Simulation summary

When rhombohedral GaNi3Mg2O8 [R3m] (double counting: following, kelvin: 600) is calculated with PBEsol+DMFT at 600 K, the relative DMFT spectral weight of the magnetic ions at the poorer gap edge (taken as 0 for no gap or a gap set by a wide band) is 0.0 %.
When trigonal AlSiTe3 [P-31m] is calculated with vdW-DF3-opt2, the formation enthalpy is -0.25 eV/atom.
When rhombohedral Zr6LaS8 [R-3] is calculated with DFT-PBE, the formation enthalpy is -1.43 eV/atom.
We ran DFT-r2SCAN on beta-OsP4 [P-1] and found that its D_calc is 6.66 g/cm3, its energy relative to competing phases is -35 meV per atom and its cohesive energy of the solid is 4.80 eV/atom. Experimentally, OsP4 (P-1) has a density of 6.73 g/cm³ (h (triclinic), 298 K, X-ray density).
When hexagonal CuMg3B4 [P-6m2] is calculated with DFT-r2SCAN, the net magnetic moment μ is 0.00 μ_B/atom.
When perovskite CrGdO3 is calculated with r2SCAN+U, the max. AM spin splitting is 0.10 eV, the mean altermagnetic band splitting is 0.019 eV and the energy by which the lowest altermagnetic ordering is favored over its best non-AM competitor is 0.4 meV per magnetic atom.
When cubic GaAuHf [F-43m] is calculated with DFT-HSE06, the calculated VBM–CBM gap is 0.81 eV.
When orthorhombic AlYGe [Cmcm] is calculated with DFT-r2SCAN, the modulus of rigidity is 62 GPa and the Young's modulus of elasticity is 150 GPa.
We ran DFT-PBE on LiSrInP2 [P21/c] and found that its D_calc is 3.85 g/cm3, its energy relative to competing phases is -55 meV per atom and its cohesive energy of the solid is 3.29 eV/atom.
We ran DFT-r2SCAN on cubic ReSrO3 [Pm-3m] and found that its calculated VBM–CBM gap is 1.20 eV.
We ran r2SCAN+rVV10 on Ca3SbP [Pm-3m] and found that its net magnetic moment μ is 0.00 μ_B/atom.
When Li2MoO4 [R-3] is calculated with DFT-HSE06, the calculated min. direct gap is 6.00 eV.
When YCo4Al [P6222] is calculated with DFT-r2SCAN, the formation enthalpy is -0.21 eV/atom.
When 6H-perovskite Ru2InBa3O9 is calculated with DFT-r2SCAN, the net magnetic moment μ is 0.00 μ_B/atom.
We ran r2SCAN+rVV10 on tetragonal PdCs2I6 [I4/mmm] and found that its mean atomic volume is 40.2 Å³/atom.
We ran r2SCAN+rVV10 on triclinic SrSe11O23 [P1] and found that its net magnetic moment μ is 0.00 μ_B/atom.
We ran r2SCAN+rVV10 on triclinic MnLi2F5 [P-1] and found that its mean atomic volume is 10.3 Å³/atom. In the lab, MnLi2F5 (C2/c) shows a volume of 10.62 Å³/atom (diffraction).
We ran DFT-r2SCAN on rhombohedral AlMn2GeTe6 [R3] and found that its net magnetic moment μ is 0.70 μ_B/atom.
We ran r2SCAN+U on monoclinic MnSrGeO5 [C2/c] and found that its site magnetic moment (max.) is 2.50 Bohr magnetons, its magnetization is 0.00 T and its E(lowest non-FM order) − E(FM) is -23 meV per magnetic atom.
We ran r2SCAN+rVV10 on monoclinic AgBO2 [P21/c] and found that its modulus of rigidity is 29 GPa and its Young's modulus of elasticity is 75 GPa.
We ran r2SCAN+rVV10 on monoclinic Ag2AsS2 [C2/m] and found that its mean atomic volume is 23.3 Å³/atom. In the lab, Ag2AsS2 (Pc) shows a volume of 21.05 Å³/atom (diffraction).
When KBa2CoO5 [I4/mcm] is calculated with r2SCAN+U, the mean atomic volume is 17.3 Å³/atom.
We ran DFT-r2SCAN on hexagonal PtMgPr [P-62m] and found that its D_calc is 8.69 g/cm3, its energy relative to competing phases is -46 meV per atom and its total DOS at the Fermi energy is 0.78 per eV per atom.
We ran r2SCAN+rVV10 on rutile-type RuO2 and found that its calculated VBM–CBM gap is 0.00 eV. In the lab, it shows a band gap of 0 eV (rutile, metallic, no gap).